Benchmark for rock-salt SrS

Electronic dielectric constant: calculated: r2SCAN 4.27; r2SCAN+rVV10 with independent particles and HSE06's gap, on the r2SCAN+rVV10 structure 4.29; PBEsol 4.848; r2SCAN+D3 4.3; r2SCAN+D3(BJ)-ATM 4.295; PBE0 4.16; r2SCAN with independent particles and HSE06's gap 4.24; BLYP 4.43; HSE06+D3 4.28; HSE06 4.2; LDA 4.99; revPBE+D3 4.64; revPBE 4.5; PBE 4.651 | experiment: 4.36 (rock-salt); 4.4 (rock-salt)
Volume: calculated: LDA 25.84 Å³/atom; PBE0 27.46 Å³/atom; HSE06 27.44 Å³/atom; PBEsol 26.68 Å³/atom; B3LYP 28.46 Å³/atom; OFR2 26.75 Å³/atom; r2SCAN 27.63 Å³/atom; revPBE+D3 26.66 Å³/atom; r2SCAN0 27.44 Å³/atom; PBE+D3(BJ) 26.98 Å³/atom; TPSS 27.73 Å³/atom; PBE 27.85 Å³/atom; BEEF-vdW 28.22 Å³/atom; MACE-MPA-0 (a learned potential that was trained on PBE), at its own relaxed structure and not DFT's 27.81 Å³/atom | experiment: 27.14 Å³/atom (diffraction); 27.26 Å³/atom (diffraction); 27.27 Å³/atom (diffraction)
Static dielectric constant: calculated: r2SCAN 10.48; r2SCANh 10.2; HSEsol 10.4; LDA 11.24; r2SCAN+D4 10.3; r2SCAN+D3 10.2; PBE 11.9; HSE06 10.6; B3LYP 11.2; PBE+D3 11.1; RPBE 12.7; PBEsol 11.5; r2SCAN+D3(BJ)-ATM 10.24; PBE0 10.6 | experiment: 9.4